DFT results

## cubic Ba$_{3}$Rh$_{4}$Sn$_{4}$ in I$\bar{4}$3m, no. 217
DFT-r2SCAN results
ΔH$_{f}$: -0.67 eV/atom

## monoclinic Al$_{2}$Na$_{2}$S$_{6}$Si in Cc, no. 9
DFT-r2SCAN results
ΔH$_{f}$: -1.26 eV/atom

## tetragonal LaPPd$_{2}$Si in I4mm, no. 107
DFT-r2SCAN results
ΔH$_{f}$: -1.06 eV/atom

## tetragonal MnPd$_{3}$Sb$_{4}$Sr$_{2}$ in P$\bar{4}$m2, no. 115
DFT-r2SCAN results
ΔH$_{f}$: -0.79 eV/atom

## hexagonal MnRu$_{3}$Sc$_{2}$ in P6$_{3}$/mmc, no. 194
DFT-r2SCAN results
ΔH$_{f}$: -0.40 eV/atom

## orthorhombic In$_{2}$Zr in Cmmm, no. 65
DFT-r2SCAN results
ΔH$_{f}$: -0.40 eV/atom
lab value: In2Zr (I41/amd): formation enthalpy -114.6 kJ/mol, or -0.3959 eV/atom (298 K, drop solution calorimetry in liquid aluminium)

## tetragonal Au$_{3}$Cu in I4/mmm, no. 139
DFT-r2SCAN results
ΔH$_{f}$: -0.02 eV/atom
lab value: Au3Cu (phase not stated): formation enthalpy -16.1 kJ/mol (298 K)

## rhombohedral CmZrO$_{4}$ in R$\bar{3}$m, no. 166
DFT-r2SCAN results
ΔH$_{f}$: -3.33 eV/atom

## monoclinic HfNa$_{3}$Pu$_{2}$Se$_{6}$ in C2/m, no. 12
r2SCAN+rVV10 results
ΔH$_{f}$: -1.66 eV/atom

## triclinic C$_{9}$H$_{10}$ClNO$_{5}$S in P$\bar{1}$, no. 2
r2SCAN+rVV10 results
ΔH$_{f}$: -0.31 eV/atom

## cubic TeTi$_{3}$ in Pm$\bar{3}$m, no. 221
DFT-r2SCAN results
ΔH$_{f}$: -0.33 eV/atom

## tetragonal BaIn$_{2}$Rh$_{2}$ in P4/nmm, no. 129
DFT-r2SCAN results
ΔH$_{f}$: -0.50 eV/atom

## trigonal Nb$_{3}$V$_{8}$Zr in P3m1, no. 156
DFT-r2SCAN results
ΔH$_{f}$: -0.03 eV/atom

## NiRh3As2 in Ibam
DFT-r2SCAN results
ΔH$_{f}$: -0.39 eV/atom

## monoclinic MgS$_{6}$Sn$_{2}$Tl$_{2}$ in C2/m, no. 12
r2SCAN+rVV10 results
ΔH$_{f}$: -0.74 eV/atom

## rhombohedral EuO$_{6}$Sr$_{2}$Ta in R$\bar{3}$, no. 148
DFT-r2SCAN results
ΔH$_{f}$: -3.25 eV/atom